Calculated properties

compound & symmetry & theory & result & observed \\
\hline
AgCuGa2Te2Se2 & No. 5 & r2SCAN+rVV10 & shear modulus 22.3 GPa; Young's modulus 59.3 GPa; Poisson ratio 0.33; density 5.86 g/cm³; hydrostatic bulk modulus 58.9 GPa; universal anisotropy index 0.75 & - \\
Sc2PtSi3 & Fmmm & r2SCAN meta-GGA & interband ε2 (0.5 eV) 24; interband ε2 (0.75 eV) 24; interband ε2 (1 eV) 18; interband ε2 (1.25 eV) 16; interband ε2 (1.5 eV) 16; interband ε2 (2 eV) 24 & - \\
Cs6Au2H3Cl & No. 12 & HSE06 hybrid DFT & computed band gap 1.68 eV & - \\
AgInCl5 & C2/c & r2SCAN+rVV10 & net moment 0.00 μB/atom & - \\
cesium bisulfate (CsHSO4) & No. 11 & r2SCAN meta-GGA & volume 16.2 Å³/atom & CsHSO4 (P21/c): volume 16.34 Å³/atom (diffraction) \\
Zr3Rh4In & No. 51 & r2SCAN meta-GGA & permittivity at 633 nm (ε1) 5.0; permittivity at 633 nm (ε2) 13 & - \\
RaNb2F11 & No. 72 & r2SCAN meta-GGA & volume 17.6 Å³/atom & - \\
Pt3Si & No. 62 & r2SCAN meta-GGA & nearest neighbours (Pt–Si) 2.35 Å & - \\